Calculated properties

crystal & symmetry & system & method & remark & result & observed \\
\hline
antiperovskite Mg3NBi & - & - & WC & - & calculated smallest direct gap 0.876 eV & - \\
HfNb2VN4 & P3m1 & - & HSE12+SOC & - & electronic DOS in a window of about ±0.2 eV centered on the Fermi energy 0.164 states/eV per atom & - \\
PbZn4Te3Se2 & C2/m & - & PBEsol & - & electronic DOS in a window of about ±0.2 eV centered on the Fermi energy 0.186 states/eV per atom & - \\
Zr2SnPtS8 & P3m1 & - & rVV10 & without LO-TO splitting & highest optical phonon frequency at Γ 339 cm-1 & - \\
W3Ru & Pm-3n & - & LDA & - & mean atomic volume 15.0 Å^3/atom & - \\
Cu2TlBSe4 & I-4 & - & HSE06 & - & mean atomic volume 21.2 Å^3/atom & - \\
Ba3P2O2Se6 & P-3m1 & +1.5% biaxial strain in (0001), no Poisson relaxation & PBEsol & doubtful & direction-averaged optical dielectric constant 5.350; static refractive index n(0) averaged over directions 2.313 & - \\
BeZnS2 & I-42d & - & PET-OMAD-S (machine-learned potential) & - & Voigt–Reuss–Hill shear modulus 46.73 GPa; Hill Young's modulus E_H 118.2 GPa; elastic stiffness constant C11 127.4 GPa; elastic stiffness constant C12 64.40 GPa; elastic stiffness constant C13 62.42 GPa; elastic stiffness constant C33 120.5 GPa & - \\
TaNi6Cd & P4/mmm & constrained to the TaNi6In lattice & r2SCAN & - & electron-phonon resistivity at 300 K 19.1 uOhm cm & - \\
Pb2Hg2STe3 & R3m & - & MACE-MPA-0 (machine-learned potential) & without LO-TO splitting & highest optical phonon frequency at Γ 163 cm-1 & - \\
Sc2InAl2N5 & R3m & - & r²SCAN0 & - & calculated VBM–CBM gap 2.98 eV & - \\
Y2ScAlN4 & Pmmm & - & PET-MAD-S 1.6 (machine-learned potential) & without LO-TO splitting & highest optical phonon frequency at Γ 668 cm-1 & - \\
Y2Se3 & C2/m & - & PBEsol & - & formation energy -1.90 eV per atom & - \\
SrPbS2 & P4/mmm & - & LDA & - & formation energy -1.49 eV per atom & - \\
MgRhCuGa & F-43m & - & PBEsol & - & lowest zone-center optical phonon frequency (negative if imaginary) 126.6 cm-1 & - \\
Y3PdZn2 & P4/mmm & - & PET-OMat-S (machine-learned potential) & without LO-TO splitting & highest optical phonon frequency at Γ 163 cm-1 & - \\
MnFe2Zn4 & R-3m & - & LDA & - & electronic DOS in a window of about ±0.2 eV centered on the Fermi energy 0.917 states/eV per atom; spin polarisation of the electronic states near the Fermi level -37.57 %; maximum local spin moment 2.360 μB & - \\
Mg2SiTe2Se2 & Fmm2 & - & SevenNet-0 (machine-learned potential) & doubtful: it relaxed to a cell whose proportions differ from the given one's by over 8% & mean atomic volume 30.2 Å^3/atom & - \\
In3AlBi4 & R3m & - & rMS-RPBEl & - & mean atomic volume 37.6 Å^3/atom & - \\
Mg3BN3 & P4/mmm & started as Pmmm & PBEsol & - & calculated VBM–CBM gap 0.18 eV & - \\
TiNbRu3Ga & Amm2 & +3% strain along [001], no Poisson relaxation & HSEsol & - & calculated VBM–CBM gap 0.00 eV & - \\
KLuS2 & R-3m & - & SOGGA & - & mean atomic volume 23.8 Å^3/atom & volume 24.61 Å³/atom (301 K, diffraction) \\
MgTaCo2 & P4/mmm & - & PBEsol & - & elastic stiffness constant C12 144.7 GPa; elastic stiffness constant C13 83.79 GPa; elastic stiffness constant C33 147.6 GPa; elastic stiffness constant C44 74.09 GPa; maximum local spin moment 0.364 μB; Poisson's ratio (Hill) 0.282 & - \\
InBiS3 & Pnma & - & MACE-MPA-0 (machine-learned potential) & - & Debye temperature from elastic constants 175.2 K & - \\